Calculated properties

CoCrF6 [R-3] | PBEsol+SOC (remark: not the ground state) | net magnetic moment μ: 0.71 μB per atom
ZnSbAs [P3m1], on the lattice of HgSbAs | r2SCAN (remark: doubtful) | mean bond length between the Zn site and its 6 nearest neighbours: 3.169 Å
cubic Laves phase NbCr2, +1% biaxial strain in the (001) plane | r2SCAN | volume per atom: 13.9 Å^3/atom [experiment: unstrained NbCr2 (Fd-3m): volume 14.13 Å³/atom (diffraction)]
Ti2Mo2CN [Imm2] | optB88-vdW | DOS within ~0.2 eV of E_F: 0.742 states/eV per atom
ordered Mg0.4Zn0.6Se [R3m] | PBEsol | modulus of rigidity (Hill average): 20.91 GPa | E_Hill: 55.86 GPa | second-order elastic constant C11: 87.93 GPa | second-order elastic constant C12: 43.89 GPa | second-order elastic constant C13: 35.93 GPa
ordered Hf0.25Zr0.5Ti0.25O2 [Imm2] | PBEsol (remark: without LO-TO splitting) | ω_max(Γ): 784 1/cm
ScPdIn [Cmcm] | r2SCAN | ρ: 7.735 g/cm^3 | average nearest-neighbor distance ⟨d_NN⟩: 2.803 Å | cell parameter a: 4.758 Å | cell parameter along the b axis: 8.242 Å | lattice constant c: 5.828 Å | mean bond length between the In site and its 12 nearest neighbours: 3.077 Å
NbZr2TiN4 [Pmm2] | r2SCAN+SOC (remark: doubtful: it includes the strain energy of another functional's geometry) | heat of formation: -1.71 eV atom⁻¹